First-principles data

triclinic C20H32Cl9In3P4 (#1); r²SCAN+rVV10 shifted to the HSE06 gap; 589 nm refractive index for polarization 35° off the c-axis: 1.69; principal refractive index at 589 nm (52° from b): 1.82; principal refractive index at 589 nm (44° from b): 1.82
C36H36N2O3Zn (C2); r²SCAN+rVV10 shifted to the HSE06 gap; theoretical absorption onset relative to the band gap: 0.00 eV; direct absorption edge (α = 10 μm⁻¹): 2.75 eV; optical absorption coefficient for vertical transitions at a wavelength of 589 nm: 0.00 per μm; limiting efficiency of a 0.5-micrometre-thick solar cell based on the direct absorption spectrum: 6.9 %
hexagonal Ca3Mn(SO4)2(OH)6·3H2O (#194); r²SCAN+U; volume per atom: 10 Å³/atom; vs expt.: Ca3MnH12S2O17 (P-62c): volume 9.75 Å³/atom (293 K, diffraction)
MnCo4Ga3 (Pmmm); DFT (r2SCAN); Mn 3d orbital occupancy per atom: 5.7; EF-referenced center of mass of the occupied Mn 3d partial DOS: -2.38 eV; Co 3d orbital occupancy per atom: 8.0; EF-referenced center of mass of the occupied Co 3d partial DOS: -1.84 eV; Ga 4s orbital occupancy per atom: 1.1; EF-referenced center of mass of the occupied Ga 4s partial DOS: -7.59 eV
tetragonal Ni2Rh9Cu (#123); DFT (r2SCAN); Drude plasma frequency: 6.10 eV; root mean square (RMS) electron velocity on the Fermi surface: 4.52 ×10⁵ m/s; ρ0 × λ: 6.77 ×10⁻¹⁶ Ω m²; lowest Drude plasma frequency: 5.68 eV; largest principal plasma frequency: 6.30 eV; resistivity × MFP along the best axis: 6.18 ×10⁻¹⁶ Ω m²
rhombohedral Ba2PuHfO6 (#148); DFT (r2SCAN); total magnetic moment per atom: 0.0 μB/atom
orthorhombic La4CoInSn (#63); DFT (r2SCAN); theoretical band gap in the presence of spin-orbit coupling: 0.00 eV
BiSb (Pmma); r²SCAN+rVV10; EFG Vzz (Bi): 13.3 ×10²¹ V/m²; ηQ(Bi): 0.02; Bi quadrupolar coupling constant CQ (absolute value): 136 MHz; position of the highest-frequency peak in the bismuth NQR spectrum: 22.7 MHz; EFG Vzz (Sb): 7.56 ×10²¹ V/m²; ηQ(Sb): 0.31
Sc3SiS2 (Immm); DFT (r2SCAN); shear modulus of elasticity: 65.8 GPa; E-modulus: 160 GPa; Poisson's ratio (μ): 0.22; theoretical density: 3.36 g cm⁻³; incompressibility K: 94.0 GPa; universal anisotropy index A^U: 0.39
monoclinic LaSe2F (#6); hybrid DFT (HSE06); theoretical minimum direct band gap: 1.34 eV; theoretical band gap in the presence of spin-orbit coupling: 1.33 eV
C22H32N12O10Zn (P-1); r²SCAN+rVV10; Zn 3d orbital occupancy per atom: 10; centre of gravity of the occupied Zn 3d states with respect to the top of the valence band: -3.74 eV; C 2p orbital occupancy per atom: 2.6; centre of gravity of the occupied C 2p states with respect to the top of the valence band: -5.35 eV; O 2p orbital occupancy per atom: 4.9; centre of gravity of the occupied O 2p states with respect to the top of the valence band: -3.80 eV
triclinic NiSeO2 (#1); r²SCAN+U; avg. Bader vol. (Ni): 11.4 Å3; avg. Bader vol. (Se): 20.2 Å3; avg. Bader vol. (O): 13.5 Å3
HgIn2F2 (I4/mmm); DFT (r2SCAN); avg. Bader vol. (Hg): 32.9 Å3; avg. Bader vol. (In): 23.1 Å3; avg. Bader vol. (F): 13.7 Å3
tetragonal Ba2CaPd3Sb4 (#115); r²SCAN+rVV10 (remark: metallic, and in good metals electrons carry most of the heat); bulk-to-shear modulus ratio: 2.86; P-wave velocity VP: 3.72 km/s; transverse speed of sound: 1.81 km/s; mean acoustic wave velocity: 2.04 km/s; Debye temperature TD: 204 K; κph,min: 0.46 W m-1 K-1
cubic Cs4KCd3F12 (#229); hybrid DFT (HSE06); theoretical Eg (one spin channel): 6.69 eV
rhombohedral TaMo2Se4S2 (#160); r²SCAN+rVV10; total magnetic moment per atom: 0.1 μB/atom
monoclinic Sc3Cu2Ga4 (#12); DFT (r2SCAN); color coordinate L*: 74; CIE a*: 4; CIELAB b*: 4; CIELAB chroma: 6
monoclinic AgHgPuO5 (#15); r²SCAN shifted to the HSE06 gap; n∞: 2.44; clamped-ion dielectric permittivity ε(∞): 5.95; refractive index n (λ = 589 nm): 3.01; optical birefringence (λ → ∞): 0.130; Δn at 589 nm: 0.829; direct absorption edge (α = 1 μm⁻¹): 1.91 eV
triclinic C12H14N2O2S2 (#2); r²SCAN+rVV10; avg. Bader vol. (C): 9.0 Å3; avg. Bader vol. (H): 5.9 Å3; avg. Bader vol. (O): 15.7 Å3; avg. Bader vol. (N): 13.4 Å3; avg. Bader vol. (S): 29.0 Å3
tetragonal CrPt6Al (#123); DFT (r2SCAN); color coordinate L*: 82; CIE a*: 2; CIELAB b*: -2; CIELAB chroma: 3
hexagonal Sc10RuAl3 (#194); DFT (r2SCAN); unscreened free-carrier plasma energy ħω_p: 1.59 eV; first (lowest) plasmon energy: 13.47 eV; plasmonic figure of merit −ε′/ε″ at 633 nm: 0.14; opaque-surface solar absorptance α_sol: 42 %; visible light transmission (VLT) through a 10 nm film: 25 %; spectral width of the indefinite-permittivity range: 0.00 eV
orthorhombic Na2AgBi (#63); r²SCAN shifted to the HSE06 gap+SOC; theoretical absorption onset relative to the band gap: 0.17 eV; direct absorption edge (α = 10 μm⁻¹): 1.27 eV; optical absorption coefficient for vertical transitions at a wavelength of 589 nm: 47 per μm; limiting efficiency of a 0.5-micrometre-thick solar cell based on the direct absorption spectrum: 18.8 %
wurtzite BP (P63mc); DFT (r2SCAN); elastic stiffness constant C11: 427 GPa; elastic stiffness constant C12: 56.9 GPa; elastic stiffness constant C13: 20.3 GPa; elastic stiffness constant C33: 478 GPa; elastic stiffness constant C44: 144 GPa
tetragonal Cu2MnSb (#123); DFT (r2SCAN); σ_abs/V for a small spherical nanoparticle in water at λ = 400–700 nm: 16 μm²/μm³; σ_abs/V for a small spherical nanoparticle in water at λ = 700–1350 nm: 5.5 μm²/μm³